Simulation summary

vdW-DF2 gives Pt3Cd [Pm-3m] a V/N of 18 Å³ per atom.
GGA-PBEsol gives ordered Mg0.25Zn0.75S [P-43m] ((001) biaxial strain, ε = -3%) a V/N of 19 Å³ per atom.
rMS-RPBEl gives tetragonal SrHfO3 [I4/mcm] ((001) biaxial strain, ε = +1%) a V/N of 14 Å³ per atom.
GGA-PBEsol gives 4H-ZnS a V/N of 19 Å³ per atom. Experimentally, it has a volume of 19.81 Å³/atom (4-layer polytype, diffraction).
r²SCAN predicts that ordered AuIn0.5Al0.5SSe [C2] has a V/N of 25 Å³ per atom.
SevenNet-0 (machine-learned potential) gives HgZnCd2SSe3 [Cm] a V/N of 28 Å³ per atom.
r²SCAN predicts that CuGaSn [F-43m] has a V/N of 19 Å³ per atom.
MACE-MPA-0 (machine-learned potential) predicts that SrPdAuSi2 [I-4m2] has a V/N of 19 Å³ per atom.
GGA-PBEsol gives LiAgO2 [C2/c] a V/N of 12 Å³ per atom.
SOGGA predicts that Ti4ZnInC2 [P-6m2] has a V/N of 14 Å³ per atom.
HISS predicts that ordered In0.25Ga0.75Sb0.5As0.5 [R3m] has a V/N of 27 Å³ per atom.
r²SCAN predicts that Nb2TiSiC4 [P3m1] (+0.8% uniaxial strain along [11-20]) has a V/N of 13 Å³ per atom.